Calculated properties

Q: What does r2SCAN give for rhombohedral KNbO3 in R3m, no. 160 (window: 500 700)?
A: The dominant Raman peak position (500–700 cm⁻¹ window) is 591 cm^-1, the Raman scattering efficiency of the strongest peak in the 500–700 cm⁻¹ range is 1397.5 10⁻⁹ per cm and steradian, the total Raman scattering efficiency in the 500–700 cm⁻¹ range (excluding LO modes) is 2316.2 10⁻⁹ per cm and steradian, the area of the most intense Raman band in the 500–700 cm⁻¹ range as a percentage of the full-spectrum area is 15 % and the frequency of the highest optical mode at q = 0 neglecting LO–TO splitting is 591 cm^-1.
In the lab, it shows a highest zone-centre phonon of 600 cm⁻¹ (A1(TO) frequency).